First-principles data

Q: What does PET-OMat-S (machine-learned potential) give for chromium diarsenide (space group C2/m) (under uniaxial strain of +4.5% in the [001] direction, other dimensions fixed) (remark: without LO-TO splitting)?
A: The highest zone-center phonon is 315 cm-1.

Task: estimate the r²SCAN result for Bi2Ba2O2Te3 (space group C2/m).
Answer: mean distance from the Te site to its first shell of neighbours 3.400 Å

Task: estimate the MACE-MPA-0 (machine-learned potential) result for Ta4Cr (space group R-3m).
Answer: formation energy 0.0 eV/atom

Task: estimate the LDA result for InGa2AlSb4 (space group I-4).
Answer: volume 29 Å³/atom

Q: What does HSE06 give for ordered Zn0.5Cd0.5SiGeO5 (space group C2)?
A: The calculated band gap is 4.0 eV.

Q: What does r²SCAN give for GaAlSb2 (space group P3m1) (-1% uniaxial strain along [0001])?
A: The energy relative to the unstrained cell is 1.029 meV/atom and the uniaxial stress, positive in tension is -1.113 GPa.

Task: estimate the r²SCAN result for Rh2YB2C (space group I4/mmm).
Answer: lattice constant a 3.768 Å, lattice constant c 10.35 Å, density 7.422 g/cm³ and mean distance to the nearest neighbour 1.917 Å

Task: estimate the MACE-MPA-0 (machine-learned potential) result for NbHf2C3 (space group P-3m1) (+0.8% axial strain in the [0001] direction).
Answer: volume 12 Å³/atom

Q: What does Stillinger-Weber (force field) give for Cd6S5Se (space group R3m)?
A: The elastic constant C44 is 36.97 GPa, the Poisson's ratio (Hill average) is 0.229, the longitudinal speed of sound in a polycrystal is 4.745 km/s, the transverse speed of sound in a polycrystal is 2.815 km/s and the elastic Debye temperature is 316.1 K.

Q: What does GGA-PBEsol give for Zr3TiIn2C2 (space group P3m1)?
A: The density of states within about 0.2 eV of the Fermi level is 0.291 states/eV per atom, the shear modulus (Hill average) is 91.58 GPa, the Young's modulus (Hill average) is 222.3 GPa, the elastic constant C11 is 270.7 GPa, the elastic constant C12 is 66.51 GPa and the elastic constant C13 is 64.20 GPa.

Q: What does GGA-PBEsol give for SnCsF2Br (space group Cm) (-0.75% axial strain in the [010] direction)?
A: The longest distance from Sn to its first shell of neighbours is 2.062 Å and the mean transverse strain is 0.137 %.

Q: What does r2SCAN+SOC give for Ca4PAsBr2 (space group P2/m)?
A: The hole mass (harmonic mean over directions) is 0.704 m_e.

Task: estimate the RPA@r2SCAN result for SnCrGe (space group I4mm).
Answer: energy of mixing from CrSn2 and CrGe2 in the I4/mmm structure 17.18 meV/atom

Task: estimate the r²SCAN result for CoPdSi4 (space group R-3m).
Answer: volume 14 Å³/atom

Q: What does LDA give for CoIrRuNb (space group Pmmm)?
A: The formation energy is -0.4 eV/atom.

Q: What does GGA-PBEsol give for scheelite lutetium niobate (space group I4_1/a)?
A: The volume is 12 Å³/atom.

Task: estimate the HSE06 result for InB2P2Sb (space group P3m1).
Answer: formation energy 0.2 eV/atom

Task: estimate the LDA result for GaPtMg2Sr (space group I4mm).
Answer: calculated band gap 0.0 eV

Task: estimate the GGA-PBEsol result for sodium (space group Im-3m) (biaxial ε∥ = -0.75%, (111) plane) (remark: doubtful: the k-mesh, or the interpolation on it, may be too coarse).
Answer: energy relative to the unstrained cell 0.135 meV/atom

Q: What does BEEF-vdW give for ZrCu4Te4 (space group I-42m)?
A: The hole mass (harmonic mean over directions) is 0.627 m_e.

Q: What does GGA-PBEsol give for MgSrTe2 (space group R-3m)?
A: The static dielectric constant is 15.

Q: What does PET-OMAD-S (machine-learned potential) give for PbTaTi2 (space group P4/mmm) (remark: without LO-TO splitting)?
A: The highest zone-center phonon is 226 cm-1.

Task: estimate the HSE06 result for PbAuAs (space group P3m1).
Answer: bulk modulus 61 GPa

Q: What does HSE06 give for ZrSc2CdO (space group P4/mmm)?
A: The formation energy is -1.3 eV/atom.

Q: What does rVV10 give for Hg3S2Se (space group C2)?
A: The volume is 26 Å³/atom.

Q: What does GGA-PBEsol give for TaNbWMo (space group F-43m) (remark: without LO-TO splitting)?
A: The highest zone-center phonon is 243 cm-1.

Q: What does GGA-PBEsol give for Mg2FeH6 (space group Fm-3m) (at 5 GPa)?
A: The bulk modulus is 104 GPa.
As measured, Mg2FeH6 (Fm-3m) has a bulk modulus of 75.4 GPa (powder, high-pressure synchrotron X-ray diffraction).

Task: estimate the r2SCAN+D3(BJ) result for GaBNAs (space group P-6m2).
Answer: hole mass (harmonic mean over directions) 0.190 m_e

Q: What does HSE06 give for In2AlSb3 (space group C2221)?
A: The calculated band gap is 0.9 eV.

Task: estimate the GGA-PBEsol result for Ru2FeYLa2Si6 (space group C2).
Answer: formation energy -0.8 eV/atom

Task: estimate the rVV10 result for Pt2ZrSSe5 (space group P3m1).
Answer: bulk modulus 46 GPa

Task: estimate the r²SCAN result for Ga2MgGeN4 (space group I-42m) (-1.5% axial strain in the [001] direction).
Answer: calculated smallest direct gap 2.593 eV